MgNi₃C (#221)
functional: revPBE
net magnetic moment: 0.0 μB/atom

AlBr₃ (#14)
functional: DFT-r2SCAN
volume: 35 Å³/atom
experimental value: volume 33.86 Å³/atom (diffraction)

thenardite-type Cd₂SiO₄
functional: r2SCAN+rVV10
lattice constant a: 5.988 Å
lattice constant b: 9.745 Å
lattice constant c: 11.862 Å
experimental value: a = 6.011 Å (single crystal, single-crystal X-ray diffraction, on the paper's own axes)

alpha-CsCl (#221)
functional: r2SCAN+D3
static dielectric constant: 7
experimental value: static permittivity 7.2 (infrared reflectivity oscillator fit)